Simulation summary

crystal & symmetry & system & method & remark & result & measured \\
\hline
Hg2Zn5Se2Te5 & R3m & - & PET-OMat-S (machine-learned potential) & - & bulk modulus K 41 GPa & - \\
As4 Se7 Sn1 & P-3m1 & - & MACE-MPA-0 (machine-learned potential) & doubtful: it includes the strain energy of another functional's geometry & ΔEf -0.14 eV atom⁻¹ & - \\
KRbLa2O4 & P-6m2 & - & DSH & - & calculated band gap Eg 6.53 eV & - \\
Mo3 Nb2 Ta1 & I4/mmm & I4/mmm site ordering, fraction of unlike pairs = 56% & HSE06 & doubtful: it includes the strain energy of another functional's geometry & energy per atom referenced to the P4/mmm atomic arrangement 0.386 meV atom⁻¹ & - \\
Al1 Rh1 U1 & P-62m & uniaxially strained by +0.75% along [0001] & TM & - & total magnetic moment per atom 0.66 μ_B/atom & unstrained Al1 Rh1 U1 (P-62m): saturation moment per atom 0.35 μB (single crystal, 2 K, SQUID magnetometry) \\
O49 W18 & P2/m & -0.75% (001) biaxial strain & r2SCAN & - & lattice parameter along the a axis 13.95 Å; b-axis lattice constant 3.757 Å; unit-cell edge length c 17.79 Å; density 7.784 g cm⁻³; nearest-neighbor distance averaged over all atoms 1.880 Å; shortest W–neighbor distance in the first coordination shell 1.777 Å & O49 W18 (P2/m): a = 18.318, b = 3.783, c = 14.028 Å (diffraction structure refinement, on the paper's own axes); unstrained O49 W18 (γ, P2/m): density 7.78 g/cm³ (theoretical (X-ray) density) \\
Al1 In2 Mn5 & I4/mmm & - & PBEsol & - & min. optical phonon freq. at Γ (imag. as negative) 113.8 cm⁻¹ & - \\
As4 Hg1 Mg1 Sn2 & I-4 & - & HSE06 & - & V/N 27.9 Å3/atom & - \\
NbCrF6 & P4/mmm & on the lattice of NbMoF6 & PBEsol & - & calculated band gap Eg 0.00 eV & - \\
Br6 Cs2 K1 V1 & Fm-3m & ferromagnetic order & MS2 & - & total magnetic moment per atom 0.20 μ_B/atom & - \\
Al1 Ga1 In2 S4 & C2 & - & TASK & - & calculated smallest valence-to-conduction band gap at the same k-point 1.397 eV & - \\
C4H3RuO4P & Cc & - & HSE06+D3 & - & avg. NN distance at the Ru site (4 neighbors) 1.916 Å & - \\
Au1 Pd1 Sb2 & P-3m1 & - & MACE-MPA-0 (machine-learned potential) & - & G_VRH 20.28 GPa; Hill-averaged Young's modulus 56.37 GPa; C11 109.8 GPa; C12 78.81 GPa; C13 63.39 GPa; C33 137.6 GPa & - \\
LuHI2 & P63/mmc & +0.8% uniaxial strain along [11-20] & HLE17 & - & calculated band gap Eg 4.17 eV & - \\
V3Pt5 & P4/mmm & - & PBEsol & - & bulk modulus K 268 GPa & - \\
Ba1 Ga2 Ir1 & P63/mmc & - & LDA & doubtful: it includes the strain energy of another functional's geometry & ΔEf -0.49 eV atom⁻¹ & - \\
As1 Cu1 S1 & Pbcn & - & PET-OMat-S (machine-learned potential) & - & ΔEf -0.17 eV atom⁻¹ & As1 Cu1 S1 (Pnma): formation enthalpy -64.11 kJ/mol (298 K, EMF with Cu+ solid electrolyte) \\
Ac1 Cs1 S2 & P63/mmc & - & r2SCAN & - & C33 57.56 GPa; C44 16.98 GPa; isotropic Poisson ratio (VRH) 0.273; longitudinal acoustic velocity (polycrystalline average) 3.510 km/s; transverse acoustic velocity vT in polycrystalline form 1.962 km/s; Debye characteristic temperature from elastic data 198.4 K & - \\
Ge14 Si1 Sn1 & P3m1 & - & PET-OMat-S (machine-learned potential) & without LO-TO splitting & highest Γ-point phonon frequency 366 cm⁻¹ & - \\
COSe & R3m & +3% biaxial strain in the (10-10) plane & TASK & doubtful & mh* (harmonic average over directions) 3.423 m_0 & - \\
Ti5VC6 & C2/m & - & SevenNet-0 (machine-learned potential) & - & min. optical phonon freq. at Γ (imag. as negative) 131.1 cm⁻¹ & - \\
NpCo2 & Fd-3m & - & MACE-MPA-0 (machine-learned potential) & - & ΔEf -0.10 eV atom⁻¹ & - \\
L12 Pt3Ag & Pm-3m & +0.75% uniaxial strain along [111] & SCAN & doubtful & density of states within about 0.2 eV of the Fermi energy 0.863 states/eV per atom & - \\
C4 Ta1 Ti2 W1 & C2/m & - & HSE06 & - & density of states within about 0.2 eV of the Fermi energy 0.286 states/eV per atom & - \\
Al1 Mn1 & P4/mmm & under uniaxial strain of -2.25% in the [001] direction, other dimensions fixed & PBEsol+SOC & - & density of states within about 0.2 eV of the Fermi energy 0.548 states/eV per atom; largest on-site spin moment 2.211 μB; maximum magnitude of the site-projected orbital moment 0.030 μB & unstrained Al1 Mn1 (τ, P4/mmm): ordered moment 1.94 μB (for Mn) \\
HgMgSeTe & R3m & - & LDA & doubtful: the gap is so narrow that the bands may be crossed or inverted & calculated smallest valence-to-conduction band gap at the same k-point 0.045 eV & - \\
Al3 Fe2 Pt1 & P4/mmm & under uniaxial strain of +2% in the [100] direction, other dimensions fixed & SOGGA & - & total magnetic moment per atom 0.10 μ_B/atom & - \\
Ba1 F6 Pb1 Sr1 & Imm2 & uniaxially strained by +1% along [100] & r2SCAN & - & V/N 17.8 Å3/atom & - \\
C15 NbCo2 & - & under uniaxial strain of -3.6% in the [111] direction, other dimensions fixed & HSE06 & - & calculated band gap Eg 0.00 eV & unstrained NbCo2 (MgCu2 type, Fd-3m): band gap 0 eV (a metal, no gap) \\
Ge2 In4 La3 & C2/m & -3% (001) biaxial strain & r2SCAN & - & distance from indium to the furthest atom in its first coordination sphere 2.808 Å; perpendicular strain ε⊥ along the (001) normal 0.801 % & - \\
S8 V1 W3 & P-6m2 & - & r2SCAN+D3(BJ) & - & ΔEf -1.01 eV atom⁻¹ & - \\
B1 Ca1 N1 Pd1 & P4/nmm & - & SevenNet-l3i5 (machine-learned potential) & - & bulk modulus K 103 GPa & - \\